RPBE gives the (010) face of orthorhombic TiAl2 (#65) (18.1 Å thick film) a mean density of states in a window of roughly ±0.2 eV centred on E_F of 0.454 states/eV per atom. r2SCAN+rVV10 gives the (110) face of tetragonal TiTaRu2 (#123) (4.3 Å thick film) a work function of 4.5 eV. Experiment gives CdSe (P63mc) a volume of 28.05 Å³/atom (diffraction). DFT (LDA) gives zinc-blende CdSe (F-43m) a volume per atom of 28 Å³/atom. PET-OMat-S (machine-learned potential) gives orthorhombic Ti2NbVN4 (#47) a G_Hill of 127.3 GPa, a Hill-averaged Young's modulus of 330.8 GPa and an isotropic Poisson ratio (VRH) of 0.299. DFT (LDA) predicts that Bi substituting for Se (next to 3 Cd and 1 Zn) in CdZn2Se3 (P3m1) (1 in 12) has a cell length a of 4.029 Å, a c of 10.23 Å, a mean dopant-site bond length (CN = 4) of 2.715 Å and a relative variation of the volume per atom of 2.048 %. r2SCAN+D3(BJ) gives a neutral S vacancy in CuC2N2S2 (P-1) (28-atom cell, from the pure elements) (remark: doubtful: it includes the strain energy of another functional's geometry) an E_form of 1.6 eV. DFT (PBEsol) gives the (100) surface of CsTlP2S6 (Imm2) (14.2 Å film) a mean distance to the closest neighbouring atom of 2.285 Å, a slab thickness between the outermost nuclei of 13.60 Å and a smallest interatomic separation of 1.962 Å. DFT (r2SCAN) predicts that hexagonal BaAu2 (#191) (remark: doubtful) has a mean density of states in a window of roughly ±0.2 eV centred on E_F of 0.284 states/eV per atom. RPBE predicts that orthorhombic TaZnB4 (#47) has a mean density of states in a window of roughly ±0.4 eV centred on E_F of 0.175 states/eV per atom. DFT (PBE) gives the (001) face of orthorhombic Mg2ZnO3 (#71) (13.6 Å thick film) an electron affinity (EA) of 2.9 eV. DFT (PBEsol) gives the (11-20) face of rhombohedral AuCu3 (#166) (8.1 Å thick film) a work function of 4.8 eV. DFT (PBEsol) predicts that the (100) face of orthorhombic HfGeO4 (#65) (9.7 Å thick film) has an electron affinity (EA) of 7.2 eV. rVV10 predicts that a sheet of TaMoSe4 (remark: doubtful) has a mean density of states in a window of roughly ±0.4 eV centred on E_F of 0.528 states/eV per atom. DFT (PBE) gives a neutral Ga vacancy (V_Ga) in tetragonal GaP (#119) (32-atom supercell at +1.2% (001) epitaxial strain) (remark: doubtful: the moment doesn't fit the electron count, so bands are partly filled on this k-mesh) a net spin magnetisation per cell of 1.837 Bohr magnetons and a maximum local spin moment of 0.157 Bohr magnetons. PBE+D3(BJ) gives a sheet of BiGaCS (R3m) (1 layer) a formation energy of 0.2 eV/atom. DFT (PBE) predicts that the (100) face of orthorhombic PdNiGe2 (#31) (5.3 Å thick film) has a mean density of states in a window of roughly ±0.2 eV centred on E_F of 0.447 states/eV per atom. AM05 predicts that O replacing N (O_N) (next to 3 Si) in hexagonal ordered Ge1.5Si1.5N4 (#174) (1 of 16 replaced) (remark: doubtful) has a net spin magnetisation per cell of 0.408 Bohr magnetons and a maximum local spin moment of 0.019 Bohr magnetons. DFT (PBEsol) predicts that the (110) surface of RhPt (P4/mmm) (11.6 Å film) has a γ_surf of 2.5 J/m². MS2 gives a neutral O interstitial in MoSi2-type FeAl2 (I4/mmm) (27-atom cell, from the pure elements) (remark: doubtful: it includes the strain energy of another functional's geometry) an E_form of -0.7 eV. MACE-MPA-0 (machine-learned potential) gives cubic ordered Mn3Al0.5Ga0.5C (#225) a formation energy of -0.2 eV/atom. DFT (PBEsol) gives the (11-20) face of trigonal FeNiSe2 (#164) (5.4 Å thick film) (remark: doubtful) a γ_surf of 0.7 J/m². PET-OMAD-S (machine-learned potential) gives a neutral Si vacancy (site 1 of 7) in W2Mo2GeSi7 (Pm) (24-atom cell, from the pure elements) an E_form of 2.1 eV. Experiment gives Rh2O3 (R-3c) a = 5.108, c = 13.87 Å (corundum, low-temperature modification). DFT (PBEsol) predicts that corundum-type Rh2O3 has a cell length a of 5.118 Å and a c of 13.84 Å. PET-OMat-S+D3(BJ) (machine-learned potential) predicts that rhombohedral Hf3S5Se (#146) (remark: without LO-TO splitting) has a highest phonon wavenumber at q = 0 (without LO–TO splitting) of 323 1/cm. DFT (PBE) predicts that the (11-20) face of rhombohedral LaY (#160) (3.7 Å thick film) has a γ_surf of 1.0 J/m². DFT (PBE) gives trigonal PdCoNi (#156) a mean density of states in a window of roughly ±0.4 eV centred on E_F of 1.177 states/eV per atom, a spin polarization near the Fermi level of -66.81 % and a maximum local spin moment of 1.875 Bohr magnetons. DFT (PBEsol) gives hexagonal Y3LuHf8Zr4 (#187) a volume per atom of 23 Å³/atom. HSE06@PBE gives a two-dimensional (2D) nanosheet of trigonal ordered AlSe0.5S0.5 (#156) (4-layer stack) a computed energy band gap of 2.2 eV. DFT (r2SCAN) predicts that a two-dimensional (2D) nanosheet of hexagonal BN (#187) (1L) has a VBM depth below vacuum of 6.1 eV. DFT (PBE) predicts that the (110) face of cubic NbMo (#221) (9.1 Å thick film) has a work function of 4.4 eV. DFT (LDA) predicts that a two-dimensional (2D) nanosheet of ordered FeSe0.25S0.75 (remark: doubtful) has a work function of 4.5 eV. r2SCAN+rVV10 gives a neutral Mo vacancy in NbMoSe4 (P-6m2) (24-atom cell) a mean density of states in a window of roughly ±0.4 eV centred on E_F of 0.704 states/eV per atom.